Q: What does PBEsol give for rutile GeO2 (space group P4_2/mnm) (uniaxially strained by +1.6% along [001], zero transverse strain)?
A: The computed minimum direct band gap is 1.286 eV.
In the lab, unstrained GeO2 (rutile, P42/mnm) shows a band gap of 4.68 eV (10 K, optical absorption).

Q: What does HISS give for As3AlN4 (space group R3m) (remark: doubtful: it relaxed to a cell whose proportions differ from the given one's by over 8%)?
A: The computed minimum direct band gap is 1.480 eV.

Q: What does HSE06 give for CdZn2In2O6 (space group R3m) (-3% biaxial strain in the (11-20) plane)?
A: The computed minimum direct band gap is 2.124 eV and the average in-plane stress (tensile positive) is -5.217 GPa.

Q: What does RS-DDH give for CdZn3Te4 (space group R3m)?
A: The computed minimum direct band gap is 1.747 eV.

Q: What does HSE06 give for KAlS2 (space group I-42d)?
A: The computed minimum direct band gap is 4.823 eV.

Q: What does TM give for YLuV2Se8 (space group I-4) (biaxially strained by +1.5% in the (001) plane)?
A: The computed minimum direct band gap is 0.240 eV.

Q: What does HSE06 give for LiBr2 (space group P-1)?
A: The computed minimum direct band gap is 3.119 eV.

Q: What does r²SCAN+rVV10 give for SnGeBi2Te5 (space group R3m)?
A: The computed minimum direct band gap is 0.404 eV.